## Na2In2SiS6 [Cc], on the r2SCAN structure
PBE0 results
calculated electronic band gap: 4.16 eV
observed: band gap = 3.27 eV (monoclinic)

## orthorhombic Ba₂YCu₃O₇
r²SCAN+rVV10 results
bulk modulus K: 134 GPa
observed: bulk modulus = 114.8 GPa (single crystal, high-pressure X-ray diffraction)

## hexagonal CdS
revPBE+D3 results
clamped-ion dielectric permittivity ε(∞): 5.82
observed: electronic permittivity = 5.31 (wurtzite)

## NiSO₄·H₂O [No. 15]
r²SCAN+D3 results
spin magnetic moment of Ni: 1.69 Bohr magnetons

## Tl2Hg3S4 [C2/c]
r²SCAN results
unit-cell edge length a: 11.787 Å
unit-cell edge length b: 6.736 Å
cell length c: 13.343 Å
unit cell parameter beta: 113.96 °

## chalcopyrite LiGaTe₂
r²SCAN+rVV10 results
volume per atom: 29.5 A^3/atom

## wurtzite BeO [P63mc]
PBE results
clamped-ion dielectric permittivity ε(∞): 3.10
observed: electronic permittivity = 2.95 (square of refractive index)

## NH6AsO4 [I-42d]
r²SCANh results
volume per atom: 9.3 A^3/atom
observed: volume = 9.53 Å³/atom (diffraction)

## scheelite CaWO₄
revPBE results
remark: without LO-TO splitting
highest-frequency Γ mode without LO–TO splitting: 886 cm⁻¹
observed: highest zone-centre phonon = 910 cm⁻¹ (spontaneous Raman)

## beta-FeB
BEEF-vdW results
volume per atom: 8.1 A^3/atom
observed: volume = 8.23 Å³/atom (300 K, diffraction)

## monoclinic CrCl₃
LAK results
spin magnetic moment of Cr: 2.74 Bohr magnetons
observed: CrCl3 (R-3): ordered moment = 2.86 μB (for Cr, at 5.5 K, by neutron diffraction, on a single crystal)

## chalcopyrite CdSiP₂
BEEF-vdW results
bulk modulus K: 74 GPa
observed: bulk modulus = 97 GPa (chalcopyrite)

## orthorhombic EuF₃
BLYP results
magnetic moment per atom: 1.50 μ_B/atom

## CaFe₄Sb₁₂ skutterudite
PBEsol results
magnetic moment per atom: 0.12 μ_B/atom

## Cs₂HgSe₂ [No. 55]
PBE results
unit-cell edge length a: 8.455 Å
unit-cell edge length b: 10.618 Å
observed: a = 8.185, b = 10.33, c = 4.711 Å (100 K, diffraction, on the paper's own axes)

## Pt5Se4 [P21/c]
revPBE results
unit-cell edge length a: 6.701 Å
unit-cell edge length b: 4.714 Å
cell length c: 11.338 Å
unit cell parameter beta: 101.59 °
observed: a = 6.577, b = 4.61, c = 11.122 Å (X-ray diffraction, on the paper's own axes)

## rhombohedral B₄C
PBE results
unit-cell edge length a: 5.642 Å
cell length c: 12.107 Å
observed: a = 5.6, c = 12.1 Å

## tetragonal KN₃
B3LYP results
clamped-ion dielectric permittivity ε(∞): 2.36
observed: electronic permittivity = 2.3

## MnNb2O6 [Pbcn]
r²SCAN0 results
remark: in its own antiferromagnetic order
magnetic moment per atom: 0.00 μ_B/atom

## mullite-type BiMn₂O₅
rVV10 results
remark: in its own antiferromagnetic order
magnetic moment per atom: 0.00 μ_B/atom

## L12 Ni₃Al
B3LYP results
formation energy: -0.49 eV atom⁻¹
observed: formation enthalpy = -37.5 kcal/mol (L1_2)

## TaV₂ Laves phase [No. 227]
BEEF-vdW results
formation energy: -0.11 eV atom⁻¹

## cubic Laves phase ZrV₂
HSE06 results
magnetic moment per atom: 0.05 μ_B/atom

## rock-salt TaC
r²SCAN+rVV10 results
crystal cohesive energy: 8.75 eV atom⁻¹
observed: cohesive energy = 8.51 eV per atom (cubic, atomization energy from thermochemical data at 298 K)

## Fe₃Al₂Si₄ [No. 63]
rVV10 results
magnetic moment per atom: 0.00 μ_B/atom

## tetradymite-type Sb₂Te₂Se [No. 166]
HSE06+D3 results
formation energy: -0.19 eV atom⁻¹

## BaLa₂In₂Se₇ [No. 55], cell and ions relaxed in r2SCAN+rVV10
HSE06 results
calculated electronic band gap: 1.54 eV

## YAB (YAl3(BO3)4) [R32]
revPBE+D3 results
formation energy: -2.77 eV atom⁻¹

## yuanjiangite (AuSn)
RPBE results
formation energy: -0.17 eV atom⁻¹
observed: formation enthalpy = -30.5 kJ/mol (hexagonal, 298 K)

## CsCl-type CsI [Pm-3m]
PBE0 results
calculated lowest direct bandgap: 5.50 eV
observed: band gap = 6.3 eV (B2 (CsCl-type))

## Be [No. 194]
r²SCAN results
C44: 175 GPa
C66: 149 GPa
observed: C44 = 162.5 GPa (single crystal, 298 K, adiabatic), C66 = 136 GPa (single crystal)

## olivine Co₂SiO₄
PBE0 results
Θ_D: 563 K
observed: Debye temperature = 551 K (300 K, from elastic constants, derived from measured elastic moduli at T)